Simulation summary

vanadium nickel silicide VNiSi (P6̄2m, no. 189); HSE06 (remark: not the ground state); lowest zone-centre optic mode frequency (negative when imaginary) 180.6 cm^-1
Ba₄SiGe₃ (Cm, no. 8); SevenNet-l3i5 (machine-learned potential); lowest zone-centre optic mode frequency (negative when imaginary) 48.35 cm^-1
EuI2 (Pnma); CHGNet 0.3.0 (machine-learned potential); bulk modulus K 14 GPa
titanium rhodium cobalt germanide TiRhCoGe (R3m, no. 160); HSE06; maximum local spin moment 1.763 Bohr magnetons
intermetallic MnFe₆Al₅ (Cmmm, no. 65); PBEsol; d_max from Mn to its first coordination shell 2.433 Å
1T-HfS2 (P-3m1); optB88-vdW (remark: without LO-TO splitting); highest phonon wavenumber at q = 0 (without LO–TO splitting) 329 cm^-1; vs experiment: highest zone-centre phonon = 338 cm⁻¹ (Raman at room temperature)
intermetallic Sr₂Au₃Ag₄ (Fmmm, no. 69), uniaxial strain ε = -1.5% along [001]; r2SCAN; d_max from Sr to its first coordination shell 3.756 Å; mean transverse strain ε_trans 0.464 %
intermetallic NiAg₈ (I4/mmm, no. 139), +2.25% [001]/[100] shear strain; r2SCAN; reflectivity at 589 nm 83.30 %; optical constant n at 589 nm 0.920; extinction coefficient k at 589 nm 4.283; optical constant n at 193 nm 0.967; extinction coefficient k at 193 nm 1.415
MoRhCo (P21/m); MACE-MPA-0 (machine-learned potential); Hill-averaged shear modulus GH 116.0 GPa; polycrystalline Young's modulus (Hill) 302.1 GPa; Hill-averaged Poisson ratio 0.302; polycrystalline P-wave velocity 6.180 km/s; polycrystalline shear wave velocity 3.294 km/s; Debye temperature ΘD from the average sound velocity 461.9 K
rock-salt ScP (Fm-3m); PBEsol; Hill-averaged shear modulus GH 66.55 GPa; polycrystalline Young's modulus (Hill) 164.7 GPa; elastic stiffness c11 242.5 GPa; elastic stiffness c12 35.48 GPa; elastic stiffness c44 49.14 GPa; Hill-averaged Poisson ratio 0.237
LuNiSi2 (Cmcm); HLE17; density of states within about 0.2 eV of the Fermi energy 0.456 states/eV per atom
carbon diselenide (R3̄m, no. 166); HSE06+D3; volumetric mass density 2.726 g/cm³; average nearest-neighbor distance ⟨dNN⟩ 1.685 Å; lattice parameter a 7.023 Å; unit cell dimension c 7.270 Å; avg. 1NN shell distance (Se site) 1.685 Å
Ti (P6/mmm), +1.2% shear strain between [11-20] and [1-100]; rVV10; density of states within about 0.2 eV of the Fermi energy 1.035 states/eV per atom; mean Fermi speed 2.156 10⁵ m/s
intermetallic Sc₄AgNi₂Li (R3̄m, no. 166); HISS; calculated Eg 0.0 eV
intermetallic WFe₂Ni₅ (I4/mmm, no. 139); PBEsol; polycrystalline shear wave velocity 3.139 km/s; Debye temperature ΘD from the average sound velocity 467.3 K
Mg5Co6Al (Immm); MACE-MPA-0 (machine-learned potential); Hill-averaged shear modulus GH 37.18 GPa; polycrystalline Young's modulus (Hill) 97.68 GPa; Hill-averaged Poisson ratio 0.314; polycrystalline P-wave velocity 5.210 km/s; polycrystalline shear wave velocity 2.715 km/s; Debye temperature ΘD from the average sound velocity 377.3 K
scandium titanium bismuth phosphide ScTi₃Bi₂P₂ (P3m1, no. 156); PBEsol; bulk modulus K 103 GPa
LaY3Co2In2 (Cm), -1% biaxial strain in the (001) plane; PBEsol; volume 23 Å³ per atom
Sc4CSb2 (I4/mmm); PET-OMat-S (machine-learned potential); volume 21 Å³ per atom
In₃AlAs₂Sb₂ (Pmm2, no. 25); N12; Hill-averaged shear modulus GH 26.53 GPa; polycrystalline Young's modulus (Hill) 67.61 GPa; Hill-averaged Poisson ratio 0.274; empirically estimated Vickers hardness 4.006 GPa; polycrystalline P-wave velocity 3.996 km/s; polycrystalline shear wave velocity 2.228 km/s
intermetallic MnZn₄Sn (R3m, no. 160), same cell size and shape as MnCu₄Sn; PBEsol; density of states within about 0.4 eV of the Fermi energy 0.619 states/eV per atom; maximum local spin moment 2.889 Bohr magnetons
potassium lithium lanthanum chloride KLi₂LaCl₆ (R3, no. 146); r2SCAN; volume 25 Å³ per atom
Y2GaInN4 (Cmmm); PET-OMAD-S (machine-learned potential); lowest zone-centre optic mode frequency (negative when imaginary) -139.2 cm^-1
Ba₂Pd₂TeSeO₁₂ (C2, no. 5), same cell size and shape as Ca₂Pd₂TeSeO₁₂; HSE06; average nearest-neighbor distance ⟨dNN⟩ 1.907 Å; mean Ba-site bond distance (CN = 6) 2.453 Å
TaSn₂S₂Se₄ (C2/m, no. 12), +0.75% [010]/[100] shear strain; HSE06+D3(BJ); calculated Eg 0.0 eV
MnTeS₂ (R3̄m, no. 166), +2% (0001) biaxial strain, out-of-plane dimension fixed; CHGNet 0.3.0 (machine-learned potential); strain energy 4.020 meV/atom; mean in-plane stress σ∥ (positive = tensile) 1.505 GPa
Ca₂AgSbS₄ (P2/m, no. 10); HSE06; calculated Eg 1.7 eV
intermetallic HfZrCr₄ (P3̄m1, no. 164); OFR2 (remark: doubtful: it includes the strain energy of another functional's geometry); ΔEf 0.0 eV atom⁻¹
SrAgTeCl (P4/nmm, no. 129); PBEsol; lowest zone-centre optic mode frequency (negative when imaginary) 21.57 cm^-1; average high-frequency dielectric constant 7.173; orientationally averaged refractive index in the long-wavelength limit 2.678
intermetallic V₆Ru₇ (R3̄m, no. 166); r2SCAN; volume 13 Å³ per atom
rhodium palladium nickel germanide RhPdNi₂Ge₂ (P4mm, no. 99), uniaxial strain ε = -0.75% along [100]; r2SCAN; volume 13 Å³ per atom
tungsten iron silicide W₂Fe₃Si (P6₃/mmc, no. 194), 120° spin structure; PBEsol; maximum local spin moment 0.857 Bohr magnetons; energy relative to the FM-initialized state 81.62 meV per Fe atom; density of states within about 0.4 eV of the Fermi energy 1.430 states/eV per atom